First-principles data

Q: What does PET-MAD-S 1.6+D3(BJ) (machine-learned potential) give for triclinic GaSeS (P1̄)?
A: The cell volume per atom is 22.6 Å^3/atom.

Q: What does SOGGA give for monoclinic Na₂FeGeS₄ (C2) (ferromagnetic alignment)?
A: The largest local magnetic moment (spin contribution) is 3.153 μ_B.

Task: estimate the HSE06 hybrid DFT result for tetragonal Na₂CAs₂ (I4/mmm).
Answer: theoretical electronic band gap 1.38 eV

Task: estimate the PET-MAD-S 1.6 (machine-learned potential) result for trigonal La₂Cu₆Ga (P3̄m1).
Answer: bulk modulus B 76 GPa

Q: What does MEAM (force field) give for orthorhombic VNi₅ (Cmmm) (-1.5% [001] uniaxial strain) (remark: doubtful: it relaxed to a cell whose proportions differ from the given one's by over 8%)?
A: The energy difference ΔE with respect to the unstrained lattice is 3.014 meV per atom and the uniaxial normal stress (compression negative) is -5.699 GPa.

Task: estimate the PBEsol+DMFT result for Fe5Sn2Si (Cmmm) (-1.5% uniaxial strain along [010]) (remark: not the ground state).
Answer: maximum long-time d-shell magnetic moment in the paramagnetic phase 2.273 μ_B, largest equal-time local magnetic moment of any d shell 2.550 μ_B and quasiparticle mass enhancement factor m*/m_b 2.066

Task: estimate the rMS-RPBEl result for tetragonal CaPdAgSi₂ (I4̄m2).
Answer: cell volume per atom 18.3 Å^3/atom

Q: What does MS-PBEl give for C11H17NO3 (P1)?
A: The theoretical minimum vertical band gap is 4.679 eV.

Q: What does GGA-PBEsol give for monoclinic In₅GaAs₂Sb₄ (Cm) (-0.5% biaxial strain parallel to (010))?
A: The energy difference ΔE with respect to the unstrained lattice is 0.432 meV per atom and the mean biaxial stress (tension positive) is -0.416 GPa.

Task: estimate the BEEF-vdW result for CoRh6Pt (P4/mmm).
Answer: magnetic moment per atom 0.00 Bohr magnetons per atom

Task: estimate the GGA-PBEsol result for MnFe2MgN (P4/mmm) (-1% biaxial strain in the (001) plane).
Answer: lattice strain perpendicular to the (001) planes 0.577 %

Q: What does HSE06 hybrid DFT give for Zr3GeP (Cmcm)?
A: The bulk modulus B is 129 GPa.

Task: estimate the DFT-LDA result for monoclinic HfPdNi₂Si₄ (Pm) (+1.2% [001] uniaxial strain).
Answer: near-Fermi-level density of states (DOS, window half-width ≈ 0.2 eV) 0.445 states/eV per atom

Q: What does HSE06 hybrid DFT give for hexagonal Fe₃SnSe₂ (P6₃/mmc) (remark: doubtful: it includes the strain energy of another functional's geometry)?
A: The E_form is 0.01 eV per atom.

Q: What does GFN1-xTB (tight binding) give for rhombohedral MoSi₄C₅ (R3m) (+0.5% biaxial strain parallel to (0001))?
A: The theoretical electronic band gap is 0.00 eV.

Task: estimate the GGA-PBEsol result for rhombohedral In₄AlP₄As (R3m) (+1% biaxial strain parallel to (112̄0)).
Answer: cell volume per atom 25.2 Å^3/atom

As measured, C5H7N11O6 (P-1) has a = 6.843, b = 7.191, c = 12.012 Å (single crystal, 150 K, single-crystal X-ray diffraction, on the paper's own axes).
Task: estimate the r2SCAN+D3(BJ) result for triclinic C₅H₇N₁₁O₆ (P1̄).
Answer: cell parameter along the b axis 7.147 Å, c-axis lattice parameter 11.82 Å, crystallographic density D_x 1.864 g/cm3, avg. NN distance r_NN 1.174 Å, shortest center-to-vertex distance in the O coordination polyhedron 1.217 Å and longest center-to-vertex distance in the O coordination polyhedron 1.260 Å

Q: What does SOGGA11-X give for CaPb2Hf3O9 (Cmmm)?
A: The theoretical electronic band gap is 6.25 eV.

Q: What does r2SCAN+D3(BJ) give for monoclinic MoSeTe (Pm) (-1% biaxial strain parallel to (001))?
A: The cell volume per atom is 23.1 Å^3/atom.

Task: estimate the GGA-PBEsol result for orthorhombic Ni₃Pd₃AgBi (Amm2) (ferromagnetically ordered).
Answer: cell volume per atom 14.4 Å^3/atom

Task: estimate the GGA-PBEsol result for Au8Zn2Al (C2/m) (-1% biaxial strain in the (100) plane).
Answer: cell volume per atom 16.2 Å^3/atom

Task: estimate the TPSS result for Mo (-1.5% biaxial strain parallel to (111)).
Answer: near-Fermi-level density of states (DOS, window half-width ≈ 0.2 eV) 0.600 states/eV per atom and average band velocity magnitude at E_F 8.079 10⁵ m/s

Task: estimate the HSE06+D3 result for triclinic PdO₂F₂ (P1̄) (under 1 GPa pressure).
Answer: theoretical minimum vertical band gap 2.358 eV

Q: What does WC give for rhombohedral Zr₅S₈ (R3̄m) (remark: doubtful: it includes the strain energy of another functional's geometry)?
A: The E_form is -1.79 eV per atom.

Q: What does GGA-PBEsol give for Ca2CoNi3 (C2/m) (+3.6% uniaxial strain along [010], other dimensions held)?
A: The magnetic moment per atom is 0.00 Bohr magnetons per atom.

Q: What does GGA-PBEsol give for Ni3Cu5 (P4mm)?
A: The near-Fermi-level density of states (DOS, window half-width ≈ 0.2 eV) is 0.933 states/eV per atom.

Task: estimate the WC result for trigonal SrRh₂S₆ (P3̄1m).
Answer: cell volume per atom 19.7 Å^3/atom

Task: estimate the rev-vdW-DF2 result for monoclinic NaHSe (C2/m).
Answer: optical absorption threshold at 10 per micron 3.533 eV, reflectance at 589 nm 11.71 %, refractive index at a wavelength of 589 nm 2.040, extinction coefficient at 589 nm 0.001 and refractive index at a wavelength of 193 nm 1.660

Q: What does PBEsol+DMFT give for CrRh2Te4 (C2/m) (-2% biaxial strain in the (100) plane)?
A: The maximum long-time d-shell magnetic moment in the paramagnetic phase is 3.289 μ_B and the largest equal-time local magnetic moment of any d shell is 3.539 μ_B.

Task: estimate the GGA-PBEsol result for Ca2GeS3 (C2/c).
Answer: E_form -1.53 eV per atom

Task: estimate the r2SCAN+D3(BJ) result for monoclinic CI₄ (C2/c) (under 8 GPa pressure).
Answer: cell volume per atom 27.0 Å^3/atom

Task: estimate the r2SCAN meta-GGA result for cubic K₂NaNF₆ (Fm3̄m).
Answer: cell volume per atom 13.0 Å^3/atom